CuMnO2 [C2/m], temperature: 300 by hybrid DFT (HSE06) (remark: without scattering by spins) => lattice thermal conductivity in its best direction at 300 K by the Boltzmann equation in HSE06 33.05 W/(m K), mean lattice thermal conductivity with one isotope of each element at 300 K by the Boltzmann equation in HSE06 25.08 W/(m K), lattice thermal conductivity along a at 300 K by the Boltzmann equation in HSE06 9.78 W/(m K), lattice thermal conductivity along b at 300 K by the Boltzmann equation in HSE06 33.05 W/(m K), lattice thermal conductivity along c at 300 K by the Boltzmann equation in HSE06 30.92 W/(m K)
BIBO (bismuth triborate) by hybrid DFT (HSE06) => lattice thermal conductivity in its best direction at 300 K by the Boltzmann equation in HSE06 6.53 W/(m K)
WLu2O6 [P212121, no. 19], temperature: 300 by hybrid DFT (HSE06) => lattice thermal conductivity in its best direction at 300 K by the Boltzmann equation in HSE06 2.92 W/(m K), mean lattice thermal conductivity with one isotope of each element at 300 K by the Boltzmann equation in HSE06 2.82 W/(m K), share of the heat-carrying phonons' scattering that is by four-phonon collisions at 300 K by the Boltzmann equation in HSE06 4.5 %, free path beyond which half of the heat is carried at 300 K by the Boltzmann equation in HSE06 42.4 nm, lattice thermal conductivity along a at 300 K by the Boltzmann equation in HSE06 2.92 W/(m K), lattice thermal conductivity along b at 300 K by the Boltzmann equation in HSE06 2.64 W/(m K)
double perovskite lanthanum magnesium titanate by hybrid DFT (HSE06) => lattice thermal conductivity in its best direction at 300 K by the Boltzmann equation in HSE06 4.87 W/(m K)
magnesium orthovanadate (Mg3V2O8) [Cmce, no. 64], temperature: 300 by hybrid DFT (HSE06) => lattice thermal conductivity in its best direction at 300 K by the Boltzmann equation in HSE06 8.71 W/(m K), mean lattice thermal conductivity with one isotope of each element at 300 K by the Boltzmann equation in HSE06 7.78 W/(m K), share of the heat-carrying phonons' scattering that is by four-phonon collisions at 300 K by the Boltzmann equation in HSE06 3.9 %, free path beyond which half of the heat is carried at 300 K by the Boltzmann equation in HSE06 40.5 nm, lattice thermal conductivity along a at 300 K by the Boltzmann equation in HSE06 7.21 W/(m K), lattice thermal conductivity along b at 300 K by the Boltzmann equation in HSE06 7.33 W/(m K)
Ti(SeO3)2 [P21/c], temperature: 300, grain: 50 by hybrid DFT (HSE06) => lattice thermal conductivity in its best direction at 300 K by the Boltzmann equation in HSE06 3.28 W/(m K), mean lattice thermal conductivity with one isotope of each element at 300 K by the Boltzmann equation in HSE06 2.65 W/(m K), share of the heat-carrying phonons' scattering that is by four-phonon collisions at 300 K by the Boltzmann equation in HSE06 22.2 %, free path beyond which half of the heat is carried at 300 K by the Boltzmann equation in HSE06 10.5 nm, lattice thermal conductivity along a at 300 K by the Boltzmann equation in HSE06 3.27 W/(m K), lattice thermal conductivity along b at 300 K by the Boltzmann equation in HSE06 2.19 W/(m K)
In2TiO5 [Pnma] by hybrid DFT (HSE06) => lattice thermal conductivity in its best direction at 300 K by the Boltzmann equation in HSE06 5.70 W/(m K)
GaAl2N3 [Cm] by hybrid DFT (HSE06) => lattice thermal conductivity in its best direction at 300 K by the Boltzmann equation in HSE06 155.17 W/(m K)
CaSr5O6 [C2/m, no. 12] by hybrid DFT (HSE06) => lattice thermal conductivity in its best direction at 300 K by the Boltzmann equation in HSE06 6.55 W/(m K)
AlGaO3 [R-3, no. 148], temperature: 300 by hybrid DFT (HSE06) => lattice thermal conductivity in its best direction at 300 K by the Boltzmann equation in HSE06 16.72 W/(m K), mean lattice thermal conductivity with one isotope of each element at 300 K by the Boltzmann equation in HSE06 15.57 W/(m K), share of the heat-carrying phonons' scattering that is by four-phonon collisions at 300 K by the Boltzmann equation in HSE06 3.8 %, free path beyond which half of the heat is carried at 300 K by the Boltzmann equation in HSE06 62.8 nm, lattice thermal conductivity along a at 300 K by the Boltzmann equation in HSE06 14.82 W/(m K), lattice thermal conductivity along b at 300 K by the Boltzmann equation in HSE06 14.82 W/(m K)
Sr6ScGa(BO3)6 [R-3], temperature: 300 by hybrid DFT (HSE06) => lattice thermal conductivity in its best direction at 300 K by the Boltzmann equation in HSE06 2.54 W/(m K), mean lattice thermal conductivity with one isotope of each element at 300 K by the Boltzmann equation in HSE06 2.14 W/(m K), share of the heat-carrying phonons' scattering that is by four-phonon collisions at 300 K by the Boltzmann equation in HSE06 9.1 %, free path beyond which half of the heat is carried at 300 K by the Boltzmann equation in HSE06 18.8 nm, lattice thermal conductivity along a at 300 K by the Boltzmann equation in HSE06 1.92 W/(m K), lattice thermal conductivity along b at 300 K by the Boltzmann equation in HSE06 1.92 W/(m K)
Ti3MnSr4O12 [R-3m, no. 166], temperature: 300, grain: 50 by hybrid DFT (HSE06) (remark: without scattering by spins) => lattice thermal conductivity in its best direction at 300 K by the Boltzmann equation in HSE06 5.82 W/(m K), mean lattice thermal conductivity with one isotope of each element at 300 K by the Boltzmann equation in HSE06 5.77 W/(m K), lattice thermal conductivity along a at 300 K by the Boltzmann equation in HSE06 5.73 W/(m K), lattice thermal conductivity along b at 300 K by the Boltzmann equation in HSE06 5.73 W/(m K), lattice thermal conductivity along c at 300 K by the Boltzmann equation in HSE06 5.82 W/(m K)
NiSi3P4 [I-42m, no. 121], temperature: 300 by hybrid DFT (HSE06) => lattice thermal conductivity in its best direction at 300 K by the Boltzmann equation in HSE06 49.27 W/(m K), mean lattice thermal conductivity with one isotope of each element at 300 K by the Boltzmann equation in HSE06 49.01 W/(m K), share of the heat-carrying phonons' scattering that is by four-phonon collisions at 300 K by the Boltzmann equation in HSE06 4.5 %, free path beyond which half of the heat is carried at 300 K by the Boltzmann equation in HSE06 280.8 nm, lattice thermal conductivity along a at 300 K by the Boltzmann equation in HSE06 49.27 W/(m K), lattice thermal conductivity along b at 300 K by the Boltzmann equation in HSE06 49.27 W/(m K) [measured: thermal conductivity 10 W/(m K) (polycrystal, 300 K, PPMS thermal transport option)]
CoAgBa2N2 [Pmmm, no. 47], temperature: 300 by hybrid DFT (HSE06) (remark: without scattering by spins) => lattice thermal conductivity in its best direction at 300 K by the Boltzmann equation in HSE06 13.33 W/(m K), mean lattice thermal conductivity with one isotope of each element at 300 K by the Boltzmann equation in HSE06 7.32 W/(m K), lattice thermal conductivity along a at 300 K by the Boltzmann equation in HSE06 13.33 W/(m K), lattice thermal conductivity along b at 300 K by the Boltzmann equation in HSE06 5.99 W/(m K), lattice thermal conductivity along c at 300 K by the Boltzmann equation in HSE06 2.58 W/(m K)
CsCuZrS3 [Cmcm] by hybrid DFT (HSE06) => lattice thermal conductivity in its best direction at 300 K by the Boltzmann equation in HSE06 3.47 W/(m K)
IrIn6O12 [R-3, no. 148], temperature: 300 by hybrid DFT (HSE06) (remark: without scattering by spins) => lattice thermal conductivity in its best direction at 300 K by the Boltzmann equation in HSE06 4.37 W/(m K), mean lattice thermal conductivity with one isotope of each element at 300 K by the Boltzmann equation in HSE06 3.59 W/(m K), lattice thermal conductivity along a at 300 K by the Boltzmann equation in HSE06 3.20 W/(m K), lattice thermal conductivity along b at 300 K by the Boltzmann equation in HSE06 3.20 W/(m K), lattice thermal conductivity along c at 300 K by the Boltzmann equation in HSE06 4.37 W/(m K)
baddeleyite-type niobium oxynitride by hybrid DFT (HSE06) => lattice thermal conductivity in its best direction at 300 K by the Boltzmann equation in HSE06 21.20 W/(m K)
ordered Mg0.5Cd0.25Zn0.25O [I-42m, no. 121] by hybrid DFT (HSE06) => lattice thermal conductivity in its best direction at 300 K by the Boltzmann equation in HSE06 27.99 W/(m K)
zinc blende beryllium telluride, temperature: 300 by hybrid DFT (HSE06) => lattice thermal conductivity in its best direction at 300 K by the Boltzmann equation in HSE06 87.22 W/(m K), mean lattice thermal conductivity with one isotope of each element at 300 K by the Boltzmann equation in HSE06 190.18 W/(m K), share of the heat-carrying phonons' scattering that is by four-phonon collisions at 300 K by the Boltzmann equation in HSE06 10.3 %, free path beyond which half of the heat is carried at 300 K by the Boltzmann equation in HSE06 186.7 nm, lattice thermal conductivity along a at 300 K by the Boltzmann equation in HSE06 87.22 W/(m K), lattice thermal conductivity along b at 300 K by the Boltzmann equation in HSE06 87.22 W/(m K)
GaScO3 [P63cm, no. 185] by hybrid DFT (HSE06) => lattice thermal conductivity in its best direction at 300 K by the Boltzmann equation in HSE06 12.09 W/(m K)
Zn2GeS4 [I-42m, no. 121] by hybrid DFT (HSE06) => lattice thermal conductivity in its best direction at 300 K by the Boltzmann equation in HSE06 17.04 W/(m K)
zirconium silicate (ZrSiO4) [I41/amd, no. 141], temperature: 300 by hybrid DFT (HSE06) => lattice thermal conductivity in its best direction at 300 K by the Boltzmann equation in HSE06 23.66 W/(m K), mean lattice thermal conductivity with one isotope of each element at 300 K by the Boltzmann equation in HSE06 21.24 W/(m K), share of the heat-carrying phonons' scattering that is by four-phonon collisions at 300 K by the Boltzmann equation in HSE06 4.0 %, free path beyond which half of the heat is carried at 300 K by the Boltzmann equation in HSE06 49.0 nm, lattice thermal conductivity along a at 300 K by the Boltzmann equation in HSE06 19.43 W/(m K), lattice thermal conductivity along b at 300 K by the Boltzmann equation in HSE06 19.43 W/(m K) [measured: thermal conductivity 0.0401 W/(cm K) (zircon, single crystal, in the basal plane, 318.7 K, natural crystal with some impurity)]
Ta2Bi4O11 [P-1, no. 2] by hybrid DFT (HSE06) => lattice thermal conductivity in its best direction at 300 K by the Boltzmann equation in HSE06 1.89 W/(m K), rise in the lattice thermal conductivity in HSE06 at 300 K with one isotope of each element 0.01 %
ZnNdAsO [P4/nmm, no. 129] by hybrid DFT (HSE06) => lattice thermal conductivity in its best direction at 300 K by the Boltzmann equation in HSE06 7.89 W/(m K)
zinc silicate-III [Pnma, no. 62] by hybrid DFT (HSE06) => lattice thermal conductivity in its best direction at 300 K by the Boltzmann equation in HSE06 15.36 W/(m K)
BaLi2GeTe4 [I-42m, no. 121] by hybrid DFT (HSE06) => lattice thermal conductivity in its best direction at 300 K by the Boltzmann equation in HSE06 1.69 W/(m K)
PbZn2SiN4 [Pmn21] by hybrid DFT (HSE06) => lattice thermal conductivity in its best direction at 300 K by the Boltzmann equation in HSE06 32.60 W/(m K)
CdAg2SiTe4 [I-42m, no. 121], temperature: 300 by hybrid DFT (HSE06) => lattice thermal conductivity in its best direction at 300 K by the Boltzmann equation in HSE06 1.33 W/(m K), mean lattice thermal conductivity with one isotope of each element at 300 K by the Boltzmann equation in HSE06 1.28 W/(m K), share of the heat-carrying phonons' scattering that is by four-phonon collisions at 300 K by the Boltzmann equation in HSE06 22.4 %, free path beyond which half of the heat is carried at 300 K by the Boltzmann equation in HSE06 62.5 nm, lattice thermal conductivity along a at 300 K by the Boltzmann equation in HSE06 1.33 W/(m K), lattice thermal conductivity along b at 300 K by the Boltzmann equation in HSE06 1.33 W/(m K)
lanthanum hafnate pyrochlore by hybrid DFT (HSE06) => lattice thermal conductivity in its best direction at 300 K by the Boltzmann equation in HSE06 2.43 W/(m K)
Ca4Sb2O9 [P-3c1, no. 165] by hybrid DFT (HSE06) => lattice thermal conductivity in its best direction at 300 K by the Boltzmann equation in HSE06 5.13 W/(m K)
Ba2GeP2 [P21/c, no. 14] by hybrid DFT (HSE06) => lattice thermal conductivity in its best direction at 300 K by the Boltzmann equation in HSE06 1.93 W/(m K)
V6Ca10O25 [P-6, no. 174] by hybrid DFT (HSE06) => lattice thermal conductivity in its best direction at 300 K by the Boltzmann equation in HSE06 1.32 W/(m K)